DFT results

Al<sub>2</sub>BiLaO<sub>6</sub> (P4/mmm); LDA; theoretical bandgap: 2.79 eV
cubic TaBiBa<sub>2</sub>O<sub>6</sub>, uniaxial strain ε = +0.75% along [001]; HSE06@PBE; theoretical bandgap: 3.85 eV [lab value: TaBiBa2O6 (R-3): band gap = 3.2 eV (film, 40 nm, optical absorption)]
NiPdPt<sub>2</sub>Ge<sub>4</sub> (Pm), under 1.5 GPa pressure; RPBE; DOS within ~0.2 eV of E<sub>F</sub>: 0.300 states/eV per atom
GeSb<sub>2</sub>Se<sub>2</sub>Te<sub>2</sub> (R3m), uniaxial ε_[11-20] = +2%, ε<sub>⊥</sub> = 0; rev-vdW-DF2; energy relative to the unstrained structure: 2.720 meV per atom; applied uniaxial stress (σ > 0 for tension): 1.524 GPa
MgCr2O4 (Cmc21); vdW-DF-C09; largest on-site spin moment: 2.596 μ_B [lab value: MgCr2O4 (I41/amd): ordered moment = 2.08 μB (for Cr, neutron diffraction)]
L12 TiCo3 (Pm-3m); GGA-PBE; cell volume per atom: 11.7 Å³ per atom [lab value: volume = 11.38 Å³/atom (diffraction)]
ordered InP<sub>0.8</sub>Sb<sub>0.2</sub> (R3m), -3% (0001) biaxial strain; GGA-PBEsol; out-of-plane strain ε<sub>⊥</sub> for the (0001) orientation: 2.085 %
AlAuRu<sub>3</sub>B<sub>7</sub> (Pm), -1% (001) biaxial strain; PET-MAD-S 1.6 (machine-learned potential); energy relative to the unstrained structure: 0.473 meV per atom; half-trace of the in-plane stress tensor (compression negative): -2.886 GPa
CoBaF<sub>4</sub> (Cmc2<sub>1</sub>); GGA-PBEsol; largest on-site spin moment: 2.677 μ_B [lab value: ordered moment = 3.4 μB (for Co, 4.7 K)]
VNbTiN<sub>3</sub> (C2); GGA-PBE; net magnetization: 0.10 μB/atom
YAl4BN6 (P3m1); GGA-PBE; cell volume per atom: 11.0 Å³ per atom
CdPdLu<sub>4</sub> (F-43m); GGA-PBEsol; crystallographic density D<sub>x</sub>: 10.69 g/cm³; mean nearest-neighbour distance: 2.912 angstrom; unit-cell parameter a: 13.17 angstrom; average distance from the Pd site to its 6 nearest neighbors: 2.775 angstrom [lab value: a = 13.386 Å (Guinier powder X-ray diffraction)]
tungsten disulphide (WS<sub>2</sub>) (P6<sub>3</sub>/mmc), fixed WSe<sub>2</sub> cell; LDA; theoretical direct gap E<sub>g</sub>,dir: 1.352 eV [lab value: unstrained WS2 (P63/mmc): smallest direct gap = 1.98 eV (300 K, A exciton transition energy, exciton binding not added)]
BiZr<sub>3</sub> (P6<sub>3</sub>/mmc); MS2; DOS within ~0.2 eV of E<sub>F</sub>: 1.211 states/eV per atom
cubic cadmium(II) sulfide (F-43m), +1.5% (111) biaxial strain; GGA-PBE; hole effective mass (harmonic mean over directions): 0.300 m_0; energy relative to the unstrained structure: 3.341 meV per atom; half-trace of the in-plane stress tensor (compression negative): 1.394 GPa [lab value: unstrained CdS (wurtzite, P63mc): hole mass = 0.8 m_e]
K<sub>2</sub>SbNbO<sub>6</sub> (Pmm2), -3% (100) biaxial strain; PBE0@PBE; theoretical direct gap E<sub>g</sub>,dir: 4.358 eV